DFT results

r²SCAN run on LiCdPO4 (No. 82) finished: static dielectric constant = 6
r²SCAN run on rock salt TaC (No. 225), uniaxial [110] strain of +1.5% finished: volume per atom = 11 Å³/atom [observed: unstrained TaC (Fm-3m): volume 11.04 Å³/atom (diffraction)]
RPA@r2SCAN run on ZrAs (R3m) (remark: doubtful: it includes the strain energy of another functional's geometry) finished: relative energy vs. the P63/mmc polymorph = 39.66 meV atom⁻¹
PET-OMAD-S (machine-learned potential) run on beta-cristobalite SiO2 (No. 122) finished: volume per atom = 15 Å³/atom [observed: SiO2 (P3121): volume 12.62 Å³/atom (diffraction)]
HSE06 run on Ag2ZnO4 (No. 88), with the lattice vectors of Ag2CdO4 finished: calculated VBM–CBM gap = 2.2 eV
SevenNet-0 (machine-learned potential) run on Ti7AlN2 (Fm-3m) finished: volume per atom = 14 Å³/atom
PBEsol run on MnPt7 (No. 225) (remark: not the ground state; doubtful: two programs disagree under PBEsol) finished: total magnetic moment per atom = 0.6 μB per atom
PBEsol run on ScPtZn (No. 189) finished: E_f = -0.9 eV/atom
r²SCAN run on Ta3Nb3As3Sb2P (No. 5), external pressure of 2 GPa finished: lowest zone-centre optic mode frequency (negative when imaginary) = 84.51 1/cm
r2SCAN+D4 run on CdHg4Zn3Te8 (P3m1) (remark: doubtful: the gap is so narrow that the bands may be inverted) finished: effective mass of electrons = 0.03 m0
HSE06 run on Lu2S3 (P21/m) finished: E_f = -2.2 eV/atom
r²SCAN run on NaMgAuF6 (P312) (remark: doubtful: the cells may be in different spin or electronic states, so their differences needn't come from the stated change; without LO-TO splitting) finished: top zone-centre optical mode = 445 1/cm
HISS run on Cs2MoCl5 (No. 123) (remark: not the ground state) finished: elastic stiffness coefficient c44 = 6.18 GPa, maximum site-projected spin moment = 2.326 μB, Poisson's ratio from the Hill-averaged bulk and shear moduli = 0.243, polycrystalline longitudinal elastic wave velocity vl = 2.675 km s⁻¹, transverse sound velocity vt of the polycrystalline aggregate = 1.558 km s⁻¹, Debye temperature (elastic) = 157.0 K
SCAN run on Po3SeS5 (P1) (remark: doubtful: it includes the strain energy of another functional's geometry) finished: E_f = 0.1 eV/atom
RPA@r2SCAN run on Ti3RePd2 (No. 123) finished: E_f = -0.5 eV/atom
PBEsol run on Sr2Bi2O2S3 (C2/m) finished: hole effective mass mh* harmonically averaged over directions = 0.514 m0, Hill-averaged shear modulus GH = 25.17 GPa, polycrystalline Young's modulus (Hill) = 64.66 GPa, Poisson's ratio from the Hill-averaged bulk and shear moduli = 0.285, polycrystalline longitudinal elastic wave velocity vl = 3.730 km s⁻¹
PBEsol run on Li2Ga2Se3Te (No. 5), -1% equibiaxial strain in (010) finished: static dielectric constant = 9
PET-MAD-S 1.6 (machine-learned potential) run on PbGe6Si (No. 156) finished: Hill-averaged shear modulus GH = 32.11 GPa, polycrystalline Young's modulus (Hill) = 81.15 GPa, elastic stiffness coefficient c11 = 100.7 GPa, elastic stiffness coefficient c12 = 37.20 GPa, elastic stiffness coefficient c13 = 29.55 GPa, elastic stiffness coefficient c33 = 121.5 GPa
r2SCAN+D3(BJ) run on ZrPt2SSe5 (No. 156), uniaxial [0001] strain of +0.75% (remark: without LO-TO splitting) finished: top zone-centre optical mode = 317 1/cm
HSE12 run on C15 NbCo2 finished: calculated VBM–CBM gap = 0.0 eV [observed: band gap 0 eV (MgCu2 type, a metal, no gap)]
PBEsol run on Al2CO (I-42d) (remark: without LO-TO splitting) finished: top zone-centre optical mode = 802 1/cm
CHGNet 0.3.0 (machine-learned potential) run on CdZn4Se4Te (No. 160) finished: lowest zone-centre optic mode frequency (negative when imaginary) = 12.07 1/cm
PBEsol run on TaB3 (No. 12) finished: bulk resistivity at room temperature = 17 μΩ-cm
HSE06 run on ZnPt2In (No. 25), +0.5% equibiaxial strain in (010) finished: lowest zone-centre optic mode frequency (negative when imaginary) = 41.32 1/cm